First-principles data

With r²SCAN+rVV10, we obtain for shandite-type Co3Sn2S2 a formation enthalpy of -0.33 eV/atom.
With BLYP, we obtain for TiRh (space group P4/mmm) a spin magnetic moment μ_S on the titanium atom of 0.00 Bohr magnetons.
With DFT (PBE), we obtain for Pd2HfGa (space group Fm-3m) a total magnetic moment per atom of 0.00 Bohr magnetons per atom.
With rev-vdW-DF2, we obtain for skutterudite CeOs4P12 a mean atomic volume of 15.7 Å^3/atom.
Calculations on full-Heusler Ni2HfSn (space group Fm-3m) with LAK yield a longitudinal sound speed c_l of 4.63 km s⁻¹, a shear-wave speed of 2.28 km s⁻¹ and a characteristic Debye temperature Θ of 299 K. Measurements on Ni2HfSn (Fm-3m) find a Debye temperature of 280 K (calorimetric, low-temperature specific heat).
Calculations on diiron arsenide (Fe2As) (space group P4/nmm) with r²SCANh yield a spin magnetic moment μ_S on the iron atom of 3.15 Bohr magnetons. Experiment gives Fe2As (P4/nmm) an ordered moment of 1.28 μB (Cu2Sb type, for Fe, M(I) site).
Calculations on Cs2ZnGe3S8 (space group P2_1/c) (on the r2SCAN+rVV10 structure) with LC-ωPBE (remark: it relaxed far from the starting structure) yield a theoretical smallest direct band-gap energy E_g,dir of 8.32 eV.
With DFT (PBE), we obtain for Ba5In4Te4S7 (space group Imm2) a mean atomic volume of 32.8 Å^3/atom. Experiment gives it a volume of 31.43 Å³/atom (293 K, diffraction).
Calculations on bismuth selenoiodide (BiSeI) (space group Pnma) with revTPSS yield a unit cell dimension a of 8.721 Å, a b of 4.211 Å and a c of 10.824 Å. When it is measured, a = 8.707, b = 4.22, c = 10.584 Å (on the paper's own axes).
Calculations on Pb2NbO2(SeO3)2Cl (space group P2_1) with rVV10 yield a formation enthalpy of -1.58 eV/atom.
Calculations on Heusler Ni2MnSn (space group Fm-3m) with optB86b-vdW yield a formation enthalpy of -0.17 eV/atom. Experiment gives it a formation enthalpy of -118.8 kJ/mol (298 K, direct reaction calorimetry).
With DFT (PBE), we obtain for C15 HfV2 (remark: from a calculation that gave no moduli) an elastic stiffness coefficient c11 of 141 GPa, an elastic stiffness coefficient c12 of 145 GPa, an elastic stiffness coefficient c13 of 145 GPa, an elastic stiffness coefficient c33 of 141 GPa, an elastic stiffness coefficient c44 of -1.1 GPa and an elastic stiffness coefficient c66 of -1.1 GPa. Experiment gives it a C11 of 128 GPa (Laves C15, 200 K), a C12 of 102 GPa (Laves C15, 200 K) and a C44 of 17 GPa (Laves C15, 200 K).
Calculations on alpha-germanium telluride (space group R3m) with revPBE yield a mean atomic volume of 29.2 Å^3/atom. As measured, GeTe (Fm-3m) has a volume of 27.27 Å³/atom (diffraction).
With vdW-DF2, we obtain for A15 Nb3Al (space group Pm-3n) a total magnetic moment per atom of 0.00 Bohr magnetons per atom.
Calculations on thulium(III) sulfide (Tm2S3) (space group Ia-3) with r²SCAN0 (remark: 4f levels left out) yield a theoretical VBM–CBM gap of 4.12 eV. Measurements on Tm2S3 (cubic) find a band gap of 2.43 eV.
Calculations on tetragonal Mn2Sb (space group P4/nmm) with BEEF-vdW yield a total magnetic moment per atom of 0.35 Bohr magnetons per atom. Experimentally, it has a saturation moment per atom of 0.627 μB (0 K, absolute saturation).
With r²SCAN+U, we obtain for Ba2CuTeO6 (space group C2/m) a unit cell dimension a of 10.282 Å, a b of 5.731 Å, a c of 10.147 Å and a lattice angle β of 107.89 °.
Calculations on NaCaB5O6(OH)6·5H2O (space group P-1) with r²SCAN0 yield a theoretical smallest direct band-gap energy E_g,dir of 8.18 eV.
Calculations on greenockite (cadmium sulphide) (on the r2SCAN+rVV10 structure) with LC-ωPBE yield a theoretical smallest direct band-gap energy E_g,dir of 7.07 eV. In experiments on it, the band gap is 2.42 eV (bulk).
With vdW-DF-cx, we obtain for aluminium chloride (AlCl3) (space group C2/m) a formation enthalpy of -1.72 eV/atom. As measured, it has a formation enthalpy of -704.2 kJ/mol, or -1.825 eV/atom (298.15 K).
With BEEF-vdW, we obtain for tungsten (W) a bulk modulus B_0 of 305 GPa. As measured, it has a bulk modulus of 323 GPa (bcc).
With DFT-LDA, we obtain for Bi2Mo2O9 (space group P21/c) (remark: without LO-TO splitting) a top zone-centre optical mode of 912 cm^-1.
With rev-vdW-DF2, we obtain for sulvanite Cu3NbS4 (space group P-43m) a unit cell dimension a of 5.469 Å. Experimentally, it has a = 5.5 Å (X-ray diffraction).
Calculations on chalcopyrite cadmium tin phosphide (space group I-42d) with HSE06 hybrid DFT yield an electronic part of the relative permittivity (ε_el) of 9.76. In experiments on it, the electronic permittivity is 10 (chalcopyrite, 300 K, unpolarized, infrared).